Computed values

Compound, Space group, Theory, Result, experimental value
indium, "R-3m, no. 166", optPBE-vdW, atomic volume 28.4 A^3/atom, In (I4/mmm): volume 26.02 Å³/atom (diffraction)
ScPd2Al3, P6/mmm, r2SCAN-L, N(E) within ~0.2 eV of EF 0.434 states/eV per atom, -